Simulation summary

Sb substituting for Pt in a sheet of HfSnPtS6 (1 in 4) was studied in HSE, where its calculated largest gap near EF equals 0.898 eV and its max. atomic spin moment ms equals 0.143 μB.
Within HSE, cubic calcium metasilicate perovskite (Pm3̄m) is found to have a calculated largest gap near EF of 5.817 eV and a calculated ε(lowest unoccupied) − ε(highest occupied) of 5.817 eV.
Al2Se3 (P3m1) was studied in PBEsol+D3, where its calculated largest gap near EF equals 1.394 eV and its calculated ε(lowest unoccupied) − ε(highest occupied) equals 1.394 eV. In the lab, Al2Se3 (α) shows a band gap of 3.1 eV.
A silicon atom occupying an indium lattice site (Si_In) in LiCd₂InTe₄ (I4̄2m) (1 of 4 replaced) was studied in r²SCAN (remark: doubtful: the moment doesn't fit the electron count, so bands are partly filled on this k-mesh), where its calculated largest gap near EF equals 1.146 eV and its calculated ε(lowest unoccupied) − ε(highest occupied) equals 0.000 eV.
Ga2GeS (I-42d) was studied in r2SCAN+D3(BJ), where its calculated largest gap near EF equals 1.196 eV and its calculated ε(lowest unoccupied) − ε(highest occupied) equals 1.196 eV.
Within r²SCAN, a neutral gallium monovacancy (V_Ga) (site 1 of 3) in Ga₃B₂P₅ (R3m) (cell size N_atoms = 30) is found to have a calculated largest gap near EF of 0.241 eV and a calculated ε(lowest unoccupied) − ε(highest occupied) of 0.000 eV.
Within SOGGA11-X, Zr₂TiNi₄Sb₄ (I4̄2m) is found to have a calculated largest gap near EF of 1.841 eV and a calculated ε(lowest unoccupied) − ε(highest occupied) of 1.841 eV.
Within r²SCAN, a lead atom occupying a silver lattice site (Pb_Ag) in wurtz-stannite Ag₂CdSiS₄ (1 of 8 replaced) is found to have a calculated largest gap near EF of 1.625 eV and a calculated ε(lowest unoccupied) − ε(highest occupied) of 0.000 eV. In the lab, undoped Ag2CdSiS4 (Pmn21) shows a band gap of 2.56 eV (powder, diffuse reflectance).
An arsenic atom occupying a sulfur lattice site (As_S) (4-fold site) in YCuS₂ (Pnma) (1 of 16 replaced) was studied in DD-PBE0, where its calculated largest gap near EF equals 1.585 eV and its calculated ε(lowest unoccupied) − ε(highest occupied) equals 0.000 eV.
Within HSE, a cadmium atom occupying an aluminum lattice site (Cd_Al) (site 2 of 3) in InGaAl₃P₅ (P1) (1 of 12 replaced) is found to have a calculated largest gap near EF of 2.057 eV and a calculated ε(lowest unoccupied) − ε(highest occupied) of 0.000 eV.
Within optB88-vdW, Cd2Zn4S3Se3 (P3m1) is found to have a calculated largest gap near EF of 0.596 eV and a calculated ε(lowest unoccupied) − ε(highest occupied) of 0.596 eV.
NaBaAgSnS₄ (I4̄) was studied in HSE, where its calculated largest gap near EF equals 2.270 eV and its calculated ε(lowest unoccupied) − ε(highest occupied) equals 2.270 eV.
A bismuth atom occupying a tellurium lattice site (Bi_Te) in Cu₂CdSiS₂Te₂ (C2) (1 of 8 replaced) was studied in HSE, where its calculated largest gap near EF equals 0.933 eV and its calculated ε(lowest unoccupied) − ε(highest occupied) equals 0.000 eV.
Within OFR2, As substituting for Ta in M-type LuTaO4 (C2/c) (1 in 4) is found to have a calculated largest gap near EF of 4.351 eV and a calculated ε(lowest unoccupied) − ε(highest occupied) of 4.351 eV.
A zirconium atom occupying a vanadium lattice site (Zr_V) (site 1 of 2) in SrNb₂V₂O₁₁ (Cm) (1 of 4 replaced) was studied in HSE, where its calculated largest gap near EF equals 1.908 eV, its calculated ε(lowest unoccupied) − ε(highest occupied) equals 1.820 eV, its total magnetic moment per cell equals 1 μB and its max. atomic spin moment ms equals 0.448 μB. Experiment gives undoped SrNb2V2O11 (Cm) a band gap of 2.01 eV (powder, UV-vis diffuse reflectance).
Within GGA-PBEsol, a vanadium atom occupying a zinc lattice site (site 2 of 4) in 8H-zinc(II) sulfide (1 of 24 replaced) (remark: doubtful: the cell isn't fully relaxed) is found to have a calculated largest gap near EF of 0.951 eV and a calculated ε(lowest unoccupied) − ε(highest occupied) of 0.045 eV. Measurements on undoped ZnS (8H, P63mc) find a band gap of 3.83 eV.
stannite Cu₂CdSiTe₄ (I4̄2m) was studied in M05, where its calculated largest gap near EF equals 2.013 eV and its calculated ε(lowest unoccupied) − ε(highest occupied) equals 2.013 eV.
Within HSE, a neutral Li vacancy in LiYPo2 (R-3m) (28-atom cell) is found to have a calculated largest gap near EF of 1.317 eV and a calculated ε(lowest unoccupied) − ε(highest occupied) of 0.000 eV.
Al substituting for Zn (site 2 of 2) in CdZn3O4 (R-3m) (8.33% Al) was studied in PBEsol+D3, where its calculated largest gap near EF equals 0.291 eV and its calculated ε(lowest unoccupied) − ε(highest occupied) equals 0.000 eV. Measurements on CdZn3O4 (alloy, P63mc) find a band gap of 2.46 eV (film, near-band-edge luminescence).
A neutral calcium monovacancy (V_Ca) in CaAgF₃ (R3c) (cell size N_atoms = 30) was studied in HSE (remark: doubtful: the run may have ended in a false, metastable or unconverged electronic or spin state), where its calculated largest gap near EF equals 3.371 eV and its calculated ε(lowest unoccupied) − ε(highest occupied) equals 0.470 eV.
Mg₂Cd₃Te₅ (Cm) was studied in DFT-LDA, where its calculated largest gap near EF equals 1.064 eV and its calculated ε(lowest unoccupied) − ε(highest occupied) equals 1.064 eV. Measurements on Cd0.6Mg0.4Te (alloy, F-43m) find a band gap of 2.35 eV (film, 5 K).
A silicon atom occupying an aluminum lattice site (Si_Al) in CsAlSe₂ (Ama2) (1 of 8 replaced) was studied in HSE, where its calculated largest gap near EF equals 1.774 eV, its calculated ε(lowest unoccupied) − ε(highest occupied) equals 1.154 eV, its total magnetic moment per cell equals 1 μB and its max. atomic spin moment ms equals 0.189 μB.
Within HSE06@PBE, a silicon atom occupying a boron lattice site (Si_B) in Ba₂MgB₂O₆ (R3̄m) (25% Si doping) is found to have a calculated largest gap near EF of 1.972 eV, a calculated ε(lowest unoccupied) − ε(highest occupied) of 1.948 eV, a total magnetic moment per cell of 1 μB and a max. atomic spin moment ms of 0.196 μB.
InGaAl₂N₄ (P4̄2c) was studied in DSH, where its calculated largest gap near EF equals 3.842 eV and its calculated ε(lowest unoccupied) − ε(highest occupied) equals 3.842 eV.